DFT results

[PET-MAD-S 1.6 (machine-learned potential)] rhombohedral calcium cyanamide in #166, (0001) plane strained biaxially by -0.75%: frequency of the lowest Γ-point optical mode (negative values denote imaginary frequencies) = 257.3 cm-1
[PET-OMAD-S (machine-learned potential)] trigonal GaAlPSb in #156: VRH shear modulus G = 31.84 GPa, VRH-averaged elastic modulus E = 81.78 GPa, elastic stiffness c11 = 109.4 GPa, elastic stiffness c12 = 46.28 GPa, elastic stiffness c13 = 32.11 GPa, elastic stiffness c33 = 128.5 GPa
[BLYP] hexagonal TiTaCo6 in #187: calculated band gap Eg = 0.0 eV
[GGA-PBEsol] YTl in R-3m: cell parameter a = 5.285 Å, lattice constant c = 6.475 Å, mass density = 9.329 g/cm³, mean nearest-neighbour distance = 3.236 Å, mean bond length at the Tl site for 8-fold coordination = 3.237 Å
[GGA-PBEsol] hexagonal TiWN2 in #187 (remark: doubtful): phonon-limited in-plane resistivity ρab at 300 K = 22.98 μΩ-cm, c-axis electron-phonon resistivity at 300 K = 70.27 μΩ-cm, electron-phonon coupling constant λ = 0.118, average distance an electron travels between collisions at 300 K = 13.80 nm
[GGA-PBEsol] Au2AgSn in P-6m2: frequency of the lowest Γ-point optical mode (negative values denote imaginary frequencies) = 78.01 cm-1
[AM05] tetragonal BNO4 in #82: cell volume per atom = 8 A^3/atom
[PET-OMAD-S (machine-learned potential)] cubic lanthanum hexaboride in #221 (remark: without LO-TO splitting): ω_max(Γ) = 1234 cm-1 [lab value: highest zone-centre phonon = 1258 cm⁻¹ (A1g, highest Raman-active mode, Raman scattering)]
[GGA-PBEsol] orthorhombic Li2PdO2 in #71, under uniaxial strain of -0.75% in the [010] direction: d_max from O to its first coordination shell = 2.042 Å, average lateral strain = 0.139 %
[r²SCAN] moissanite-6H (silicon carbide), under uniaxial strain of +1.5% in the [0001] direction: cell volume per atom = 10 A^3/atom [lab value: unstrained SiC (6-layer polytype, P63mc): volume = 10.36 Å³/atom (diffraction)]
[GGA-PBEsol] rhombohedral ScYAl2N4 in #160: K0 = 212 GPa
[GGA-PBEsol] Zn2STe in P3m1, +1% biaxial strain in the (0001) plane: cell volume per atom = 24 A^3/atom
[GGA-PBEsol] tetragonal Zn2SSe in #115, (001) plane strained biaxially by +1.5%: cell parameter a = 3.941 Å, lattice constant c = 5.389 Å, mass density = 4.796 g/cm³, mean nearest-neighbour distance = 2.367 Å, d_min(Zn–first shell) = 2.346 Å, d_max from Zn to its first coordination shell = 2.429 Å
[PET-OMat-S (machine-learned potential)] ZrTa2C3 in P-3m1: cell volume per atom = 12 A^3/atom
[PET-MAD-S 1.6 (machine-learned potential)] AlCu in P63/mmc: VRH shear modulus G = 53.41 GPa, VRH-averaged elastic modulus E = 137.3 GPa, elastic stiffness c11 = 167.8 GPa, elastic stiffness c12 = 73.05 GPa, elastic stiffness c13 = 66.16 GPa, elastic stiffness c33 = 218.7 GPa [lab value: AlCu (body-centred orthorhombic): Young's modulus = 138 GPa]
[PBEsol on HSE06 bands + SOC] wurtzite beryllium telluride: out-of-plane (c-axis) hole mobility at 300 K = 525.1 cm²/Vs [lab value: BeTe (zincblende, F-43m): hole mobility = 20 cm²/(V s) (298 K)]